DFT results

formula; space group; case; experimental value; method; remark; result
Zn₈Ni₄Y; #12; substitutional platinum impurity at the nickel site, sublattice concentration 1/8; -; DFT-PBEsol; -; density of electronic states g(E) within roughly 0.4 eV on either side of the Fermi level 0.506 states/eV per atom
ScGeSe; #129; -; -; hybrid DFT (HSE06); doubtful: it includes the strain energy of another functional's geometry; enthalpy of formation -1.17 eV/atom
Rb2Co2NiS4; Fmmm; (110) surface, 9.8 Å film; -; DFT-PBEsol; -; specific surface energy 0.87 J/m2
Hf5Te4; I4/m; -; -; DFT (r2SCAN); -; "unit cell dimension a 10.72 Å; c 3.789 Å"
Ga₂TiHf₂; #127; -; -; hybrid DFT (HSE06); -; "density of electronic states g(E) within roughly 0.2 eV on either side of the Fermi level 0.326 states/eV per atom; degree of spin polarisation around E_F 22.91 %; maximum atom-resolved spin moment 1.308 Bohr magnetons"
TiSn₂O₄; #135; substitutional tungsten impurity at the tin site, sublattice concentration 1/8; undoped TiSn2O4 (P42/mbc): band gap = 1.5 eV (powder, surface photovoltage spectroscopy); DFT-PBEsol; doubtful: the moment doesn't fit the electron count, so bands are partly filled on this k-mesh; "theoretical largest gap near E_F 0.217 eV; theoretical highest occupied to lowest unoccupied eigenvalue gap 0.000 eV"
In4Se3S; Pm; -; -; HISS; -; "theoretical lowest direct band-gap energy E_dir 1.672 eV; reciprocal of the direction-averaged inverse hole effective mass 0.337 m₀"
(0001)-oriented Zn₃Ag₃Mg surface; #176; 9.0 Å slab; -; hybrid DFT (HSE06); doubtful: it includes the strain energy of another functional's geometry; specific surface energy 0.84 J/m2
PdSr₂Ba₃; #71; substitutional indium impurity at the palladium site, 16.7% In substitution; -; DFT-PBEsol; -; density of electronic states g(E) within roughly 0.4 eV on either side of the Fermi level 1.161 states/eV per atom
CuZrGe; #129; -; -; DFT (r2SCAN); -; density of electronic states g(E) within roughly 0.2 eV on either side of the Fermi level 0.370 states/eV per atom
AlGaSSe2; Cc; -; -; DFT-PBEsol; doubtful: it relaxed to a cell whose proportions differ from the given one's by over 8%; bulk elastic modulus 32 GPa
Ti2TaAl9; C2/m; -; -; PET-MAD-S 1.6 (machine-learned potential); -; bulk elastic modulus 106 GPa
Sn₅Pd₂La₄; #12; substitutional calcium impurity at the lanthanum site (15-fold site), sublattice concentration 1/12; -; vdW-DF-C09; doubtful: it includes the strain energy of another functional's geometry; substitution energy E_sub 0.47 eV
In₂S₃; #11; -; In2S3 (R-3c): volume = 21.83 Å³/atom (diffraction); DFT-PBEsol; -; average volume per atom 22.7 Å3/atom
(001)-oriented ZrP₂O₇ surface; #58; 8.2 Å slab; -; DFT (LDA); -; ionization potential 7.45 eV
Hf6Sb2As; P-62m; (10-10) surface, 19.4 Å film; -; hybrid DFT (HSE06); doubtful: it includes the strain energy of another functional's geometry; specific surface energy 1.36 J/m2
W5Mo; P4/mmm; (110) surface, 8.9 Å film; -; PET-OMAD-S (machine-learned potential); -; specific surface energy 3.40 J/m2
CdTlNaTe₂; #12; neutral lithium interstitial, pure-element reservoirs, 30-atom supercell; -; MACE-MPA-0 (machine-learned potential); -; energy of formation -0.85 eV
Pt₂TaS₃Se₃; #156; neutral tantalum vacancy, 36-atom simulation cell; -; r2SCAN+D3(BJ); -; density of electronic states g(E) within roughly 0.4 eV on either side of the Fermi level 0.244 states/eV per atom
(010)-oriented Al₃B₂P₄As surface; #8; 7.1 Å slab; -; HISS+SOC; doubtful: it includes the strain energy of another functional's geometry; specific surface energy 0.97 J/m2
CoC₆N₆H₈O₂; #12; neutral hydrogen vacancy (site 2 of 3), 46-atom simulation cell; -; rVV10; -; "cell spin magnetic moment 7 Bohr magnetons; maximum atom-resolved spin moment 2.718 Bohr magnetons"
(111)-oriented ordered W₀.₅Mo₀.₅ surface; #227; 7.3 Å slab; -; DFT-PBEsol; -; specific surface energy 3.86 J/m2
FeTlNa₂O₄; #10; -; -; HISS; -; "theoretical largest gap near E_F 3.473 eV; theoretical highest occupied to lowest unoccupied eigenvalue gap 3.473 eV; maximum atom-resolved spin moment 4.260 Bohr magnetons"
Tl4InI5; -; (010) film, about 10 Å thick; -; HISS; -; theoretical lowest direct band-gap energy E_dir 2.610 eV
Hf4Fe; I4/m; (100) surface, 3.8 Å film; -; PBEsol+DMFT; -; "largest persistent d-electron local moment in the paramagnet 1.964 Bohr magnetons; maximum equal-time d-shell moment 2.398 Bohr magnetons; quasiparticle mass enhancement 2.952"
BaPd2Al9; P6/mmm; neutral Al-on-Pd antisite, 24-atom cell; -; DFT (r2SCAN); -; density of electronic states g(E) within roughly 0.4 eV on either side of the Fermi level 0.387 states/eV per atom
Sn₂TaS₄Se₂; #164; substitutional aluminum impurity at the tin site, sublattice concentration 1/8; -; r2SCAN+rVV10; -; density of electronic states g(E) within roughly 0.4 eV on either side of the Fermi level 0.312 states/eV per atom
Cd₂GeAs₄; #62; substitutional manganese impurity at the germanium site, sublattice concentration 1/4; -; optB88-vdW; doubtful: it includes the strain energy of another functional's geometry; substitution energy E_sub 1.11 eV
(100)-oriented PdLa₂O₂ surface; #139; 9.9 Å slab; -; DFT-PBEsol; -; workfunction 2.71 eV
B₆N₃P₂As; #156; neutral antisite phosphorus on the boron sublattice (site 5 of 6), 48-atom simulation cell; -; DFT (r2SCAN); doubtful: the result may have an error that comes from the set-up or the analysis; average outward relaxation of the first-neighbor shell around the defect 0.193 Å
anatase TiO₂; -; substitutional bromine impurity at the oxygen site, sublattice concentration 1/20; undoped TiO2 (anatase, I41/amd): band gap = 3.2 eV (bulk value); r2SCAN+SOC; -; "theoretical largest gap near E_F 2.439 eV; theoretical highest occupied to lowest unoccupied eigenvalue gap 0.000 eV"
AlPSiS; #156; -; -; rVV10; -; bulk elastic modulus 38 GPa